Simulation summary

1. monoclinic Lu₂YF₃Br₆ (space group C2/m), uniaxial strain ε = -1% along [001]: rVV10 (remark: without LO-TO splitting) highest optical phonon frequency at Γ 510 cm^-1
2. anti-ReO3 tricopper nitride: PBEsol+D3(BJ) (remark: without LO-TO splitting) highest optical phonon frequency at Γ 729 cm^-1; vs expt.: Cu3N (cubic anti-ReO3, Pm-3m): highest zone-centre phonon = 629.1 cm⁻¹ (film, FTIR reflectivity and transmissivity)
3. orthorhombic Al₄InPAs₄ (space group Imm2): GFN1-xTB (tight binding) (remark: without LO-TO splitting) highest optical phonon frequency at Γ 399 cm^-1
4. RuSn2 (space group I4/mcm), +2% biaxial strain in the (110) plane: PET-OMAD-S (machine-learned potential) (remark: without LO-TO splitting) highest optical phonon frequency at Γ 220 cm^-1
5. orthorhombic Na₂KP (space group Pmmn): WC (remark: without LO-TO splitting) highest optical phonon frequency at Γ 232 cm^-1
6. rhombohedral TaCaN₂ (space group R3̄m): GGA-PBEsol (remark: without LO-TO splitting) highest optical phonon frequency at Γ 624 cm^-1
7. MgCd3Zn2Se6 (space group P3m1), +0.8% biaxial strain in the (11-20) plane: HSE (remark: without LO-TO splitting) highest optical phonon frequency at Γ 305 cm^-1
8. ScGaO3 (space group R32): r²SCAN+D3(BJ)-ATM (remark: without LO-TO splitting) highest optical phonon frequency at Γ 670 cm^-1
9. rhombohedral In₂Hf₂N (space group R3̄m), at a pressure of 8 GPa: GGA-PBEsol (remark: without LO-TO splitting) highest optical phonon frequency at Γ 580 cm^-1
10. tetragonal RbKH₂F₄ (space group I422), at a pressure of 2 GPa: r²SCAN+D3(BJ)-ATM (remark: without LO-TO splitting) highest optical phonon frequency at Γ 1424 cm^-1
11. tetragonal Ga₅P₄Sb (space group I4̄m2), at the lattice parameters of Ga₅As₄Sb: GGA-PBEsol (remark: without LO-TO splitting) highest optical phonon frequency at Γ 330 cm^-1
12. tetragonal CdAg₂SiO₄ (space group I4̄2m): SevenNet-0 (machine-learned potential) (remark: without LO-TO splitting) highest optical phonon frequency at Γ 801 cm^-1
13. rhombohedral ZnHgSeTe (space group R3m): vdW-DF-C09 (remark: without LO-TO splitting) highest optical phonon frequency at Γ 177 cm^-1
14. La5YIn2N2 (space group I4/mmm): HISS (remark: without LO-TO splitting) highest optical phonon frequency at Γ 385 cm^-1
15. rhombohedral Ga₄ZnP₄S (space group R3m): r²SCAN (remark: without LO-TO splitting) highest optical phonon frequency at Γ 385 cm^-1
16. hexagonal Cu₂Ba (space group P6/mmm), at the lattice parameters of BaAu₂: HSEsol (remark: without LO-TO splitting) highest optical phonon frequency at Γ 106 cm^-1